With DFT (PBEsol), we obtain for CdHg₂ZnTe₄ (cadmium mercury zinc telluride) [Amm2, #38] a transverse acoustic velocity vT in polycrystalline form of 1.497 km s⁻¹ and a Debye temperature from elastic constants of 156.5 K.
Calculations on ordered Mg₀.₅Zn₀.₅S [I4̄2d, #122] with HSE06 hybrid DFT yield a minimum optical phonon frequency ω_min at the Γ point (imaginary modes negative) of 103.4 cm⁻¹.
Calculations on AsS₂ [C2, #5] with PET-OMat-S+D3(BJ) (machine-learned potential) yield a cell volume per atom of 22 Å³ per atom.
Calculations on AgCNS [R3m, #160] with r²SCAN+SOC yield a calculated electronic band gap of 2.5 eV. In the lab, AgCNS (C2/c) shows a band gap of 3.4 eV (powder, nanostructure, diffuse reflectance).
Calculations on CoPt2Ni [P2/m] (+1.2% biaxial strain in the (001) plane) with r2SCAN meta-GGA yield a minimum optical phonon frequency ω_min at the Γ point (imaginary modes negative) of 81.70 cm⁻¹.
Calculations on ScGaAlN₃ (scandium gallium aluminum nitride) [P3m1, #156] with DFT (PBEsol) yield a ΔHf of -1.2 eV/atom.
With r2SCAN meta-GGA, we obtain for In₂GaP₂Bi [Cm, #8] a near-Fermi-level density of states (DOS, window half-width ≈ 0.2 eV) of 0.028 states/eV per atom.
Calculations on TiGaAl2 [I4/mmm] with SCAN yield a cell volume per atom of 16 Å³ per atom.
With HSE06 hybrid DFT, we obtain for K2Ca2SbBi [P4mm] a K0 of 19 GPa.
Calculations on KAuSe2 [P4/mbm] (-2% biaxial strain in the (100) plane) with HSE06 hybrid DFT (remark: without LO-TO splitting) yield a highest phonon wavenumber at q = 0 (without LO–TO splitting) of 239 cm⁻¹. Experiment gives unstrained KAuSe2 (P4/mbm) a highest zone-centre phonon of 231 cm⁻¹ (far-infrared absorption).
Calculations on TiCr₅ intermetallic [C2/m, #12] with OFR2 yield a cell volume per atom of 12 Å³ per atom.
Calculations on Sn₂PbSiO₈ [C2/m, #12] with r2SCAN meta-GGA yield a ΔHf of -1.8 eV/atom.
Calculations on GaAlBP₃ [Imm2, #44] with PBEsol+D3(BJ)-ATM yield an orientationally averaged effective hole mass (harmonic average) of 0.281 m0, a G_VRH of 63.32 GPa, an E_Hill of 159.1 GPa, a Poisson's ratio from the Hill-averaged bulk and shear moduli of 0.256 and an empirically estimated Vickers hardness of 9.561 GPa.
Calculations on ε-Ti2N [P42/mnm] with r2SCAN meta-GGA yield a cell volume per atom of 12 Å³ per atom. When it is measured, the volume is 12.37 Å³/atom (diffraction).
With DFT-LDA, we obtain for NiAl₂ intermetallic [Cmcm, #63] a cell volume per atom of 13 Å³ per atom.
Calculations on MgCdHgZnSe4 [Pm] with DFT (PBEsol) (remark: doubtful) yield a static dielectric constant κ of 12.
Calculations on Sr₄SbTe₂Cl [I4/mmm, #139] with PET-MAD-S 1.6 (machine-learned potential) yield a ΔHf of -2.0 eV/atom.
Calculations on CoCuAl₄ intermetallic [R3̄m, #166] with HSE06 hybrid DFT yield a single-crystal elastic constant C33 of 168.8 GPa, a single-crystal elastic constant C44 of 41.20 GPa, a Poisson's ratio from the Hill-averaged bulk and shear moduli of 0.307, a polycrystalline longitudinal sound velocity of 6.407 km s⁻¹, a transverse acoustic velocity vT in polycrystalline form of 3.383 km s⁻¹ and a Debye temperature from elastic constants of 453.0 K.
With DFT (PBEsol), we obtain for VSeCl [C2/m, #12] a magnetic moment of 0.1 Bohr magnetons per atom.
With HSE12s, we obtain for Al₂AsBi [I4̄2d, #122] a calculated minimum direct energy gap of 1.390 eV.
Calculations on Li4ZnAs2 [R-3m] with PBE0 yield a calculated minimum direct energy gap of 2.827 eV.
With PET-OMat-S (machine-learned potential), we obtain for TiTaCoAl₅ intermetallic [P4/mmm, #123] (remark: not the ground state; without LO-TO splitting) a highest phonon wavenumber at q = 0 (without LO–TO splitting) of 361 cm⁻¹.
With SevenNet-0 (machine-learned potential), we obtain for BaRh₂GaAs (barium rhodium gallium arsenide) [I4mm, #107] a cell volume per atom of 22 Å³ per atom.
Calculations on W₂TaSi₂C₅ [P3m1, #156] with r2SCAN meta-GGA yield a ΔHf of 0.2 eV/atom.
With HSE06 hybrid DFT, we obtain for Y3GaN [Pm-3m] a cell volume per atom of 21 Å³ per atom.
Calculations on LuTi2Ga4 [I4/mmm] (+2.4% uniaxial strain along [001]) with r2SCAN meta-GGA yield a unit cell dimension a of 6.608 Å, a unit-cell edge length c of 5.572 Å, a mass density of 7.502 g/cm3, a mean NN distance of 2.679 Å, a shortest Ga–X distance (X in the first shell) of 2.595 Å and a distance from Ga to its farthest first-shell neighbor of 2.961 Å. Experimentally, unstrained LuTi2Ga4 (YbMo2Al4 type, I4/mmm) has a = 6.662, c = 5.484 Å.
Calculations on TaZr₂CN₂ [Imm2, #44] with TM yield a near-Fermi-level density of states (DOS, window half-width ≈ 0.2 eV) of 0.314 states/eV per atom.
With DFT (PBEsol), we obtain for Be₄S₃O [P4̄3m, #215] a cell volume per atom of 12 Å³ per atom.
With DFT (PBEsol), we obtain for Ba₃OS₂ [P3̄m1, #164] a single-crystal elastic constant C13 of 37.68 GPa, a single-crystal elastic constant C33 of 82.98 GPa, a single-crystal elastic constant C44 of 34.45 GPa, a Poisson's ratio from the Hill-averaged bulk and shear moduli of 0.307, a polycrystalline longitudinal sound velocity of 4.109 km s⁻¹ and a transverse acoustic velocity vT in polycrystalline form of 2.168 km s⁻¹.
Calculations on V₂MnRu₃ intermetallic [P4/mmm, #123] with vdW-DF (remark: not the ground state) yield a magnetic moment of 0.7 Bohr magnetons per atom.
With r2SCAN meta-GGA, we obtain for CaSe (calcium selenide) [R3m, #160] a mass density of 3.717 g/cm3, a mean NN distance of 2.968 Å, a unit cell dimension a of 4.127 Å, a unit-cell edge length c of 21.63 Å and a Ca-site bond length averaged over the 6 nearest neighbours of 2.988 Å. Measurements on CaSe (cubic, Fm-3m) find a density of 3.8 g/cm³ (298 K).
Calculations on Ba₂SnO₄ (barium tin oxide) [P2₁/m, #11] with MACE-MPA-0 (machine-learned potential) yield a ΔHf of -2.3 eV/atom.